Simulation summary

r2SCAN+U+rVV10 gives ScVO<sub>3</sub> (scandium vanadium oxide) (space group Cc, No. 9) a mean atomic volume of 10.8 Å³/atom.
DFT-HSE06 gives Na2PdH3 (space group Immm) (no spin) a mean atomic volume of 12.5 Å³/atom.
DFT-r2SCAN gives Al2 C3 N6 (space group C2/m, No. 12) a mean atomic volume of 10.6 Å³/atom.
r2SCAN+rVV10 gives PtSnTe (platinum tin telluride) (space group P2<sub>1</sub>/c, No. 14) a mean atomic volume of 24.0 Å³/atom.
DFT-r2SCAN gives F2 Fe1 O3 Ru1 (space group P-1, No. 2) a mean atomic volume of 11.0 Å³/atom.
DFT-r2SCAN gives SrRh<sub>3</sub>B<sub>2</sub> (strontium rhodium boride) (space group P6/mmm, No. 191) a mean atomic volume of 13.5 Å³/atom.
r2SCAN+rVV10 predicts that La3CI2 (space group C2/m) has a mean atomic volume of 29.6 Å³/atom.
r2SCAN+U predicts that Pb<sub>2</sub>FeTaO<sub>6</sub> (lead iron tantalum oxide) (space group P4/mmm, No. 123) has a mean atomic volume of 13.0 Å³/atom.
DFT-r2SCAN gives Ca1 O4 (space group I4/mcm, No. 140) a mean atomic volume of 12.9 Å³/atom.
r2SCAN+U gives MgFe<sub>2</sub>TiO<sub>6</sub> (magnesium iron titanium oxide) (space group R3, No. 146) a mean atomic volume of 10.2 Å³/atom.
r2SCAN+rVV10 gives La2SnI2 (space group R-3m) a mean atomic volume of 40.1 Å³/atom.
DFT-PBE gives Er3 La1 N2 O3 (space group Cmcm, No. 63) a mean atomic volume of 14.7 Å³/atom.
r2SCAN+rVV10 gives Rb<sub>9</sub>Te<sub>10</sub> (rubidium telluride) (space group P2/m, No. 10) a mean atomic volume of 39.7 Å³/atom.
DFT-r2SCAN predicts that ThRhGe (space group Cmcm) has a mean atomic volume of 21.4 Å³/atom.
DFT-r2SCAN predicts that La<sub>2</sub>MgZrO<sub>6</sub> (lanthanum magnesium zirconium oxide) (space group R-3, No. 148) has a mean atomic volume of 13.2 Å³/atom.
DFT-PBEsol predicts that Rb<sub>5</sub>Au<sub>3</sub>S<sub>4</sub> (rubidium gold sulfide) (space group C2, No. 5) has a mean atomic volume of 35.3 Å³/atom.
DFT-r2SCAN gives K<sub>5</sub>PdSb<sub>2</sub> (potassium palladium antimonide) (space group R-3m, No. 166) a mean atomic volume of 36.0 Å³/atom.
DFT-r2SCAN predicts that Cs<sub>5</sub>Al<sub>2</sub>F<sub>11</sub> (cesium aluminum fluoride) (space group P4mm, No. 99) has a mean atomic volume of 19.3 Å³/atom.
DFT-r2SCAN predicts that CrNiAs (chromium nickel arsenide) (space group P-62m, No. 189) (spin-unpolarized) has a mean atomic volume of 12.2 Å³/atom. Experimentally, CrNiAs (P-62m) has a volume of 13.09 Å³/atom (diffraction).
r2SCAN+U gives CsVF4 (space group P4/mmm) a mean atomic volume of 17.0 Å³/atom.
DFT-r2SCAN predicts that C6 Fe1 N6 Zn2 (space group P-31m, No. 162) has a mean atomic volume of 12.7 Å³/atom.
DFT-PBE predicts that NaGdZnS<sub>3</sub> (sodium gadolinium zinc sulfide) (space group Cmcm, No. 63) has a mean atomic volume of 23.4 Å³/atom.
DFT-PBE gives RbDy<sub>2</sub>CuSe<sub>4</sub> (rubidium dysprosium copper selenide) (space group Cmcm, No. 63) a mean atomic volume of 26.7 Å³/atom. In the lab, RbDy2CuSe4 (Cmcm) shows a volume of 25.94 Å³/atom (diffraction).
DFT-r2SCAN predicts that LiB (lithium boride) (space group P6/mmm, No. 191) has a mean atomic volume of 11.4 Å³/atom.
DFT-r2SCAN gives Ca<sub>5</sub>NiZn<sub>2</sub> intermetallic (space group Fmmm, No. 69) a mean atomic volume of 27.9 Å³/atom.
DFT-PBE predicts that NpPd<sub>2</sub> intermetallic (space group Fd-3m, No. 227) has a mean atomic volume of 18.8 Å³/atom.
DFT-r2SCAN predicts that Tm<sub>4</sub>Rh<sub>3</sub>IrH<sub>6</sub> (thulium rhodium iridium hydride) (space group Im-3m, No. 229) has a mean atomic volume of 12.3 Å³/atom.
r2SCAN+rVV10 predicts that Tl<sub>2</sub>ZrS<sub>3</sub> (thallium zirconium sulfide) (space group P2<sub>1</sub>/m, No. 11) has a mean atomic volume of 25.3 Å³/atom. When it is measured, the volume is 25.30 Å³/atom (293 K, diffraction).
r2SCAN+rVV10 predicts that Ba<sub>4</sub>BeHgAs<sub>4</sub> (barium beryllium mercury arsenide) (space group C2/m, No. 12) has a mean atomic volume of 34.3 Å³/atom.
DFT-r2SCAN predicts that Li<sub>4</sub>NiCo<sub>3</sub>O<sub>8</sub> (lithium nickel cobalt oxide) (space group R-3m, No. 166) has a mean atomic volume of 8.0 Å³/atom.
r2SCANh gives HgZnS2 (space group R3m) a mean atomic volume of 22.5 Å³/atom.
DFT-r2SCAN gives CsLiZnSe<sub>2</sub> (cesium lithium zinc selenide) (space group I-4m2, No. 119) a mean atomic volume of 26.0 Å³/atom.